Experiment gives TiAl2 (Cmmm) a volume of 16.09 Å³/atom (diffraction). When h-TiAl2 is calculated with rev-vdW-DF2, the atomic volume is 15.9 Å³ per atom.
We ran LDA on tetragonal MgCoB (P4/nmm) and found that its atomic volume is 11.3 Å³ per atom.
Measurements on unstrained BaNiO3 (P63/mmc) find a volume of 13.20 Å³/atom (diffraction). We ran optB86b-vdW on 2H-BaNiO3 (P63/mmc) (-0.75% biaxial strain in the (10-10) plane) and found that its atomic volume is 13.0 Å³ per atom.
We ran PET-OMat-S (machine-learned potential) on triclinic Ga3NPSb (P1) and found that its atomic volume is 19.7 Å³ per atom.
When hexagonal Au3Cu2In (P-6m2) is calculated with PET-OMat-S (machine-learned potential), the atomic volume is 17.0 Å³ per atom.
When tetragonal zinc nitride fluoride (Zn2NF) (I41/amd) is calculated with PET-MAD-S 1.6 (machine-learned potential), the atomic volume is 11.0 Å³ per atom.
When rhombohedral Nb4W (R-3m) is calculated with LDA, the atomic volume is 16.8 Å³ per atom.
We ran HISS on tetragonal FeIr2Rh (I-4m2) (6 GPa) and found that its atomic volume is 13.3 Å³ per atom.